DFT results

Calculations on potassium tetrafluoroindate (I-4m2, tetragonal) with HSE03 yield a calculated band gap of 5.91 eV. Calculations on zinc-blende aluminium phosphide (+0.8% (110) biaxial strain) with GW (G0W0@LDA) yield a calculated band gap of 2.35 eV. As measured, unstrained AlP (F-43m) has a band gap of 2.45 eV (300 K). Calculations on ZnCuLa (Imm2, orthorhombic) (in the CeCuZn lattice) with DFT-LDA yield a calculated band gap of 0.00 eV. Calculations on Cs2O6IBr (Cm) (-2% biaxial strain in the (001) plane) with revPBE+D3(BJ) yield a calculated band gap of 2.54 eV. Calculations on silicon carbide (Pmm2, orthorhombic) with GFN1-xTB (tight binding) yield a calculated band gap of 0.00 eV. Experimentally, SiC (4H, P63mc) has a band gap of 3.23 eV (indirect). With DFT-LDA, we obtain for Pt2Ir (Immm, orthorhombic) (+2% (001) biaxial strain) a calculated band gap of 0.00 eV. With DFT (PBE), we obtain for MnS2 (Pnnm) (-0.75% uniaxial strain along [100]) a calculated band gap of 0.00 eV. Measurements on unstrained MnS2 (Pa-3) find a band gap of 2.0 eV (approximate value quoted from Zhou et al.). Calculations on ordered Hf0.25Ti0.75O2 (C222, orthorhombic) (+1.5% (010) biaxial strain) with DFT (PBE) yield a calculated band gap of 2.14 eV. With DFT-LDA, we obtain for SnCd2Se2Te (P3m1) (at 3 GPa) a calculated band gap of 0.00 eV. With LDA (VWN), we obtain for SnC (P63mc) (at 8 GPa) a calculated band gap of 1.21 eV. Calculations on famatinite Cu3SbS4 (I-42m, tetragonal) with DFT-LDA yield a calculated band gap of 0.00 eV. As measured, Cu3SbS4 (I-42m) has a band gap of 0.74 eV (famatinite, 298 K). With HSE06@PBE, we obtain for zinc gallium selenide (Ama2, orthorhombic) (+1% (001) biaxial strain) a calculated band gap of 1.67 eV. In experiments on unstrained ZnGa2Se4 (defective stannite, I-42m), the band gap is 2.44 eV (single crystal, 0 K, temperature-dependent optical absorption). Calculations on rubidium niobate (P4mm, tetragonal) with GW (G0W0@LDA) yield a calculated band gap of 3.30 eV. With HSE06@PBE, we obtain for Ba2AlTaO6 (P4/mmm) a calculated band gap of 2.81 eV. With PBEsol+U, we obtain for rhombohedral BTO a calculated band gap of 2.81 eV. As measured, BaTiO3 (P4mm) has a band gap of 3.3 eV (n-type). Calculations on rock-salt sodium iodide (+2.4% (001) biaxial strain, out-of-plane dimension fixed) with DFT-LDA yield a calculated band gap of 3.70 eV. As measured, unstrained NaI (Fm-3m) has a band gap of 5.9 eV (300 K, Tl-activated scintillator). Calculations on an atomically thin sheet of ordered ZrSeTe0.25S0.75 with HSE06 hybrid DFT yield a calculated band gap of 0.97 eV. With DFT (PBEsol), we obtain for Fe4AlLiSe8 (F-43m, cubic) (in the LiAlCo4Se8 lattice) a calculated band gap of 0.00 eV. Calculations on Ag2PdP2O7 (C2/c) (-2% biaxial strain in the (010) plane) with HSE06@PBE yield a calculated band gap of 3.06 eV. Calculations on Cr2WTaP4 (Amm2, orthorhombic) (6 GPa) with DFT (PBEsol) yield a calculated band gap of 0.00 eV. With GW (G0W0@PBE), we obtain for HfSiC2 (R3m) (+2.25% biaxial strain in the (0001) plane) a calculated band gap of 1.74 eV. With r2SCAN meta-GGA, we obtain for BiTl (Pm-3m, cubic) a calculated band gap of 0.00 eV. With WC, we obtain for Hf2MgO5 (Cmcm, orthorhombic) (uniaxial strain ∥ [001]: +2.25%) a calculated band gap of 4.91 eV. Calculations on thorium(IV) sulfide (Pnma, orthorhombic) (in the ThSe2 lattice) with HSE06 hybrid DFT yield a calculated band gap of 2.51 eV. Calculations on Al2ScBiO6 (P21/c, monoclinic) with DFT (PBE) yield a calculated band gap of 1.84 eV. Calculations on an atomically thin sheet of SnVS4 (in the VSnSe4 lattice) with vdW-DF-cx yield a calculated band gap of 0.00 eV. With TASK, we obtain for ordered SrHf0.5Zr0.5O3 (P21/c, monoclinic) a calculated band gap of 5.10 eV. With r2SCAN meta-GGA, we obtain for ZrAl2SrO6 (I-42m, tetragonal) a calculated band gap of 3.28 eV. Calculations on TaNb3C2N2 (R-3m) (+0.8% biaxial strain in the (0001) plane) with DFT (PBE) yield a calculated band gap of 0.00 eV. With HSE06 hybrid DFT, we obtain for A-type lanthana (-0.5% (0001) biaxial strain) a calculated band gap of 5.32 eV. As measured, unstrained La2O3 (P-3m1) has a band gap of 5.4 eV. Calculations on vacancy-ordered double perovskite cesium hexachlorohafnate with HSE06@PBE yield a calculated band gap of 5.80 eV. Experiment gives Cs2HfCl6 (Fm-3m) an optical gap of 5.6 eV (powder, photoluminescence excitation maximum of the intrinsic 375 nm emission). Calculations on cubic perovskite barium germanate (2 GPa) with HSE06 hybrid DFT yield a calculated band gap of 0.52 eV.